Compound; Symmetry; Case; observed; Method; Remark; Energy of formation [eV per atom]
MoTaSSe₃; P3m1; -; -; PBE+D3(BJ); -; -0.84
ferroelectric LiNbO3; R3c; -; formation enthalpy -1338 kJ/mol; PBEsol; doubtful: it includes the strain energy of another functional's geometry; -2.70
CuCo₂; C2/m; -; -; PBE; -; 0.12
Al₂NP; P3m1; -; -; r2SCAN; -; -0.81
α-silicon nitride; -; -; formation enthalpy -828.7 kJ/mol (powder, 298.15 K, fluorine combustion calorimetry); PW91; doubtful: it includes the strain energy of another functional's geometry; -1.13
SnSi₂CGe₂; I4̄m2; -; -; WC; doubtful: it includes the strain energy of another functional's geometry; 0.41
InScO₃; R3c; -; -; PBE; -; -2.50
ordered Ge₂.₅Si₀.₅N₄; F4̄3m; -; -; MACE-MPA-0 (machine-learned potential); -; -0.12
ordered LiAl₀.₂₅Ga₀.₇₅C; P4̄3m; -; -; LDA; -; -0.01
zinc telluride (ZnTe); F4̄3m; -; formation enthalpy -120 kJ/mol (cubic); r2SCAN+D4; -; -0.55
SnTaSe₄; C2/m; two-dimensional crystal, 1 layer; -; PBE+D3(BJ); -; -0.45
β-TaNO; P2₁/c; -; -; SCAN; doubtful: it includes the strain energy of another functional's geometry; -2.15